Cd<sub>2</sub>VO<sub>4</sub> in C2/m, #12 by MACE-MPA-0 (machine-learned potential) → bulk modulus K 108 GPa
CaSe<sub>3</sub> in Cmcm, #63 by HSE06 → direction-averaged hole mass m<sub>h</sub> (harmonic mean) 0.355 m₀
GaB<sub>4</sub>P<sub>4</sub>Sb in I-4, #82 by PBEsol → stiffness matrix element C13 78.76 GPa, stiffness matrix element C33 250.3 GPa, stiffness matrix element C44 133.9 GPa, Poisson's ratio (Voigt–Reuss–Hill average) 0.175, Vickers hardness H<sub>V</sub> from an empirical formula 16.82 GPa, longitudinal sound speed in the polycrystalline material 8.185 km/s
TlNO<sub>3</sub> in R3m, #160 by PBEsol → volume per atom 17 Å3/atom [observed: TlNO3 (Pnma): volume 15.61 Å³/atom (300 K, diffraction)]